Calculated properties

When arsenic (#229) is calculated with DFT (PBE), the volume per atom is 19.0 Å³ per atom. Experiment gives As (R-3m) a volume of 21.30 Å³/atom (4 K, diffraction).

When Mn3Pt4Ga (P4/mmm) is calculated with DFT (PBE), the formation enthalpy is -0.48 eV atom⁻¹.

When potassium hexabromotitanate (#225) is calculated with DFT (PBE), the volume per atom is 33.3 Å³ per atom.

We ran r2SCAN meta-GGA on NaMn2AsSe (P3m1) and found that its formation enthalpy is -0.79 eV atom⁻¹.

We ran r2SCAN meta-GGA on YOs$_{2}$ (#227) and found that its volume per atom is 17.9 Å³ per atom.

When NaMoO$_{2}$ (#15) is calculated with r2SCAN meta-GGA, the volume per atom is 10.7 Å³ per atom.

When spinel LiV$_{2}$O$_{4}$ is calculated with r2SCAN meta-GGA, the G-modulus is 69 GPa and the E-modulus is 180 GPa.

We ran HSE06 hybrid DFT on Lu3GaO6 (R3) and found that its formation enthalpy is -3.15 eV atom⁻¹.

When RbTiCl3 (Cm) is calculated with r²SCAN+rVV10, the formation enthalpy is -2.08 eV atom⁻¹. In experiments on RbTiCl3 (phase not stated), the formation enthalpy is -246.6 kcal/mol.

When HgTi$_{2}$N$_{2}$Cl$_{4}$ (#14) is calculated with HSE06 hybrid DFT, the calculated energy gap is 1.58 eV.

When Cu$_{5}$ScS$_{4}$ (#6) is calculated with r2SCAN meta-GGA, the mass per unit volume is 5.08 g/cm^3, the ΔE vs. competing phases is 49 meV/atom and the cohesive energy (E$_{coh}$) is 4.21 eV atom⁻¹.

When Lu2(CN2)3 (R32) is calculated with r²SCAN+rVV10, the magnetic moment is 0.00 μ_B/atom.

We ran r2SCAN meta-GGA on La$_{2}$W$_{2}$C$_{3}$ (#12) and found that its magnetic moment is 0.00 μ_B/atom.

When Rb$_{2}$NiMnCl$_{6}$ (#123) is calculated with r²SCAN+U+rVV10 fit to orders, Monte Carlo, the antiferromagnetic ordering temperature T_N by total-energy mapping is 233 K.

When NbBeSi (#129) is calculated with DFT (PBE), the formation enthalpy is -0.37 eV atom⁻¹.

When phosphorus pentachloride (#215) is calculated with r²SCAN+D4, the magnetic moment is 0.00 μ_B/atom.

When TiTaSe (#129) is calculated with optB86b-vdW, the volume per atom is 18.3 Å³ per atom.

We ran DFT (PBEsol) on Li$_{2}$Co$_{2}$GeS$_{5}$ (#5) and found that its volume per atom is 18.2 Å³ per atom.

When DyPt2B (P6222, #180) is calculated with DFT (PBE), the mass per unit volume is 14.21 g/cm^3, the ΔE vs. competing phases is -70 meV/atom and the N(E$_{F}$) is 0.22 per eV per atom.

When Sr2FeRuO6 (P4/mbm) is calculated with r2SCAN meta-GGA, the formation enthalpy is -2.20 eV atom⁻¹.

We ran r2SCAN meta-GGA on LiBiCr$_{2}$O$_{6}$ (#44) and found that its mass per unit volume is 6.63 g/cm^3, its cohesive energy (E$_{coh}$) is 4.67 eV atom⁻¹ and its N(E$_{F}$) is 0.321 per eV per atom.

We ran r2SCAN meta-GGA on RhNbO$_{4}$ (#12) (no spin) and found that its volume per atom is 11.2 Å³ per atom.

We ran HSE06 hybrid DFT on CsNa$_{2}$AuO$_{2}$ (#58) and found that its calculated lowest direct bandgap is 3.19 eV.

When Eu$_{2}$Ge$_{2}$O$_{7}$ (#12) is calculated with DFT (PBEsol), the ΔE(f → empty bands) in the Hubbard-I limit is 8.5 eV.